| Compound | Space group | Case | Functional | Remark | Result | expt. |
|---|---|---|---|---|---|---|
| Ba3HfTa4O15 | Pc | - | HSE | - | calculated least direct gap 4.15 eV | - |
| ZnAlSbTe | R3m | start: r²SCAN | G₀W₀@r2SCAN | - | least direct gap by G0W0 from r2SCAN 2.22 eV; excess of the least direct gap over the band gap by G0W0 from r2SCAN 0.00 eV | - |
| Be2GeN4Si | I-4, #82 | - | r²SCAN | - | density 4.13 g/cm³; energy above competing phases 7 meV/atom; cohesive energy 5.47 eV/atom | - |
| LaO4Sr | Cm, #8 | - | HSE | - | calculated least direct gap 1.96 eV; calculated band gap with spin-orbit coupling 1.63 eV | - |
| Bi2Mg2Sr(0001) surface | P-3m1, #164 | - | r²SCAN | - | surface energy 0.53 J/m² | - |
| Re5Ta6Ti | Cmmm, #65 | - | r2SCAN+rVV10 | - | formation energy -0.44 eV per atom | - |
| Mg3ZnTe4 | P-43m | (110) surface | r²SCAN | on (110), next to Mg and Te | barrier to splitting gaseous H2 in r2SCAN 0.55 eV; barrier to splitting adsorbed H2 in r2SCAN 0.75 eV; transition-state energy for splitting H2 in r2SCAN 0.55 eV; energy of H2's fragments side by side in r2SCAN 0.55 eV | - |
| Hg7In5 | C2/m, #12 | - | r²SCAN | - | calculated band gap 0.00 eV | - |
| O5TaV | Pnma, #62 | - | r²SCAN | - | free energy of adsorbed OH 2.20 eV; overpotential of oxygen evolution 1.09 V; free energy of the step from OH to O 2.32 eV; distance from 1.6 eV of the free energy of the step from OH to O 0.72 eV | - |
| Ruddlesden–Popper Ba3O7Zr2 | - | Cl_i | r²SCAN | - | change of the cell's net moment with one Cl atom added 1 μB | - |
| SmMoO4Cl | C2/m | - | HSE | - | formation energy -2.57 eV per atom | - |
| MnMoO6Te | P2_12_12, #18 | scheme: MBD-FI, parts: layers | HSE06 without dispersion (on r2SCAN+U+rVV10's structures) | - | exfoliation energy in HSE06 without a dispersion term 2.6 meV/Å² | - |
| Ba2HfS4 | I4/mmm | (100) surface | r²SCAN | - | surface energy 0.55 J/m² | - |
| AlB2-type B2Zr | P6/mmm, #191 | - | DFT-LDA | - | bulk modulus 262 GPa | bulk modulus = 240.1 GPa (single crystal, 300 K, rectangular parallelepiped resonance) |
| B8Nb7Ru6(12-31) surface | P6/m, #175 | - | r²SCAN | - | adsorption energy of whole H2O in r2SCAN -1.03 eV | - |
| NiO3Y(121) surface | Pnma, #62 | - | r²SCAN | on (121), next to O and Y | barrier to splitting adsorbed H2 in r2SCAN 0.39 eV; barrier to splitting gaseous H2 in r2SCAN 0.247 eV; transition-state energy for splitting H2 in r2SCAN 0.25 eV | - |
| Bi8Ge7Se20Sn | P3m1, #156 | - | HSE | - | calculated band gap 0.77 eV | - |
| Tl2GeS3 | P-1 | - | r²SCAN | - | formation energy -0.51 eV per atom | - |
| La7Pd3 | P63mc | - | r²SCAN | - | shear modulus 11 GPa; Young's modulus 32 GPa | - |
| orthorhombic GaLiS2(010) surface | - | - | r²SCAN | - | surface energy 0.53 J/m² | - |
| Ni6Sn5Y3 | Immm, #71 | neutral V_Ni | r²SCAN | - | change of the net moment by a vacancy 0.00 μB | - |
| Ca2K2O7Si2 | P-31m, #162 | - | r2SCAN+rVV10 | - | density 3.14 g/cm³; energy above competing phases 8 meV/atom; cohesive energy 5.77 eV/atom | - |
| Ca3N2 | Ia-3 | - | derived from HSE06, and from the study of doping limits (r2SCAN, against HSE06's band edges) | - | span between the two doping limits 2.53 eV | - |
| orthorhombic BiCrO3 | - | - | HSE06 (on a learned potential's structures, which DFT didn't relax again where its forces were small, with any size correction from that potential's own relaxations, and in HSE06's lattice) | here with no correction for the supercell's size | migration barrier for O by vacancies in all three directions, by HSE06 0.93 eV | - |